Experimentally, SiO2 (P41212) has a C44 of 67.2 GPa (Brillouin scattering). When alpha-cristobalite silicon(IV) oxide (space group #92) is calculated with rigid-ion Morse (force field), the stiffness matrix element C44 is 69.62 GPa.

We ran MACE-MPA-0 (machine-learned potential) on NaAgSe (space group P4/nmm) and found that its stiffness matrix element C44 is 13.24 GPa, its polycrystalline Poisson's ratio ν (Hill average) is 0.301, its polycrystalline longitudinal sound velocity is 3.160 km/s, its polycrystalline transverse sound velocity is 1.687 km/s and its Debye temperature Θ_D from the average sound velocity is 199.3 K.

We ran DFT-PBEsol on Tl2Te5 (space group I4/m) and found that its stiffness matrix element C44 is 2.95 GPa and its polycrystalline Poisson's ratio ν (Hill average) is 0.310.

We ran SevenNet-l3i5 (machine-learned potential) on CrHf2N3 (space group #164) and found that its stiffness matrix element C44 is 119.7 GPa, its polycrystalline Poisson's ratio ν (Hill average) is 0.342, its polycrystalline longitudinal sound velocity is 6.217 km/s, its polycrystalline transverse sound velocity is 3.049 km/s and its Debye temperature Θ_D from the average sound velocity is 463.4 K.

We ran PET-MAD-S 1.6 (machine-learned potential) on Al3Ga2As5 (space group #160) and found that its stiffness matrix element C44 is 34.99 GPa, its polycrystalline Poisson's ratio ν (Hill average) is 0.251, its empirical Vickers hardness estimate is 6.030 GPa, its polycrystalline longitudinal sound velocity is 5.272 km/s, its polycrystalline transverse sound velocity is 3.041 km/s and its Debye temperature Θ_D from the average sound velocity is 354.1 K.

We ran MACE-MPA-0 (machine-learned potential) on hafnium germanate (space group #113) and found that its stiffness matrix element C44 is 103.4 GPa, its polycrystalline Poisson's ratio ν (Hill average) is 0.273, its polycrystalline longitudinal sound velocity is 6.388 km/s, its polycrystalline transverse sound velocity is 3.567 km/s and its Debye temperature Θ_D from the average sound velocity is 529.7 K.

When MoAg (space group R-3m) (on the lattice of MoCu) is calculated with MACE-MPA-0 (machine-learned potential), the stiffness matrix element C44 is 88.05 GPa, the polycrystalline Poisson's ratio ν (Hill average) is 0.421, the polycrystalline longitudinal sound velocity is 6.708 km/s, the polycrystalline transverse sound velocity is 2.473 km/s and the Debye temperature Θ_D from the average sound velocity is 345.9 K.

In the lab, ScAlO3 (Pnma) shows a longitudinal speed of sound of 9.25 km/s (polycrystal, bulk density 4.15 g/cm3) and a transverse speed of sound of 4.86 km/s (polycrystal, bulk density 4.15 g/cm3). When ScAlO3 (space group R3) is calculated with SevenNet-0 (machine-learned potential), the stiffness matrix element C44 is 65.59 GPa, the polycrystalline Poisson's ratio ν (Hill average) is 0.271, the polycrystalline longitudinal sound velocity is 8.719 km/s, the polycrystalline transverse sound velocity is 4.884 km/s and the Debye temperature Θ_D from the average sound velocity is 736.3 K.

When α-GeTe (space group R3m) is calculated with PET-OMat-S (machine-learned potential), the stiffness matrix element C44 is 23.71 GPa.

When MgSnN2 (space group P3m1) (on the lattice of MgGeN2) is calculated with MACE-MPA-0 (machine-learned potential), the stiffness matrix element C44 is 34.93 GPa, the polycrystalline Poisson's ratio ν (Hill average) is 0.414, the polycrystalline longitudinal sound velocity is 7.335 km/s, the polycrystalline transverse sound velocity is 2.808 km/s and the Debye temperature Θ_D from the average sound velocity is 408.5 K.

We ran MACE-MPA-0 (machine-learned potential) on Al6NiCoRu (space group #156) and found that its stiffness matrix element C44 is 35.07 GPa.

We ran MACE-MPA-0 (machine-learned potential) on MoW2N3 (space group #155) (R32 ordering, 58% unlike pairs) and found that its stiffness matrix element C44 is 199.7 GPa, its maximum phonon frequency at Γ (simulation cell) is 587.6 1/cm and its ΔE relative to the R32 ordered structure (67% unlike pairs) is -0.561 meV/atom.

We ran DFT-PBEsol on Zn2CdO3 (space group #186) and found that its stiffness matrix element C44 is 21.32 GPa, its polycrystalline Poisson's ratio ν (Hill average) is 0.394, its polycrystalline longitudinal sound velocity is 5.152 km/s, its polycrystalline transverse sound velocity is 2.155 km/s and its Debye temperature Θ_D from the average sound velocity is 307.9 K.

When BiNiSc (space group #216) (lattice fixed to that of ScNiSb) is calculated with DFT (LDA), the stiffness matrix element C44 is 63.68 GPa, the polycrystalline Poisson's ratio ν (Hill average) is 0.289, the polycrystalline longitudinal sound velocity is 4.998 km/s, the polycrystalline transverse sound velocity is 2.723 km/s and the Debye temperature Θ_D from the average sound velocity is 345.9 K.

We ran MACE-MPA-0 (machine-learned potential) on CdZnO2 (space group P3m1) and found that its stiffness matrix element C44 is 18.49 GPa, its polycrystalline Poisson's ratio ν (Hill average) is 0.389, its polycrystalline longitudinal sound velocity is 4.850 km/s, its polycrystalline transverse sound velocity is 2.066 km/s and its Debye temperature Θ_D from the average sound velocity is 284.5 K.

We ran PET-OMat-S (machine-learned potential) on CoMn3Si4 (space group #146) and found that its stiffness matrix element C44 is 125.2 GPa.

When AlGa2InO6 (space group #146) is calculated with MACE-MPA-0 (machine-learned potential), the stiffness matrix element C44 is 72.31 GPa, the polycrystalline Poisson's ratio ν (Hill average) is 0.307, the polycrystalline longitudinal sound velocity is 7.013 km/s, the polycrystalline transverse sound velocity is 3.704 km/s and the Debye temperature Θ_D from the average sound velocity is 564.8 K.

We ran PET-OMat-S (machine-learned potential) on NbSiC2 (space group P3m1) and found that its stiffness matrix element C44 is 19.51 GPa and its polycrystalline Poisson's ratio ν (Hill average) is 0.363.

We ran PET-OMat-S (machine-learned potential) on PbSn2Y (space group #123) and found that its stiffness matrix element C44 is 20.57 GPa and its polycrystalline Poisson's ratio ν (Hill average) is 0.356.

We ran MACE-MPA-0 (machine-learned potential) on CaZnPt3O8 (space group R3m) and found that its stiffness matrix element C44 is 13.53 GPa, its polycrystalline Poisson's ratio ν (Hill average) is 0.377, its polycrystalline longitudinal sound velocity is 4.466 km/s, its polycrystalline transverse sound velocity is 1.984 km/s and its Debye temperature Θ_D from the average sound velocity is 284.5 K.

We ran PET-OMat-S (machine-learned potential) on NbSi5C6 (space group #156) and found that its stiffness matrix element C44 is 65.57 GPa.

We ran GFN1-xTB (tight binding) on InGaAlP3 (space group P3m1) and found that its stiffness matrix element C44 is 28.71 GPa, its polycrystalline Poisson's ratio ν (Hill average) is 0.299, its empirical Vickers hardness estimate is 4.994 GPa, its polycrystalline longitudinal sound velocity is 5.622 km/s, its polycrystalline transverse sound velocity is 3.012 km/s and its Debye temperature Θ_D from the average sound velocity is 351.6 K.

We ran SevenNet-l3i5 (machine-learned potential) on NbWTa2P4 (space group #156) and found that its stiffness matrix element C44 is 163.8 GPa.

We ran MACE-MPA-0 (machine-learned potential) on Nb2TiN3 (space group #164) and found that its stiffness matrix element C44 is 172.8 GPa, its polycrystalline Poisson's ratio ν (Hill average) is 0.333, its polycrystalline longitudinal sound velocity is 7.846 km/s, its polycrystalline transverse sound velocity is 3.930 km/s and its Debye temperature Θ_D from the average sound velocity is 600.4 K.